First-principles data

With r2SCAN meta-GGA, we obtain for Rb2Hf6N9 (R-3, rhombohedral) an energy above competing phases of 65 meV/atom and a states at Fermi level of 0.34 per eV per atom.
With PBEsol ΔSCF, scaled to measurement, we obtain for NaLi2CaAlSiN4 (Pc, monoclinic) an estimated energy of Ce³⁺'s lowest 4f-5d absorption of 2.24 eV.
Calculations on Ba3PtO4 (C2/m, monoclinic) with HSEsol yield a volume of 17.9 Å³ per atom.
With HSE06 hybrid DFT, we obtain for Cs8PdI6 (I4/mmm) a computed band gap of 1.41 eV.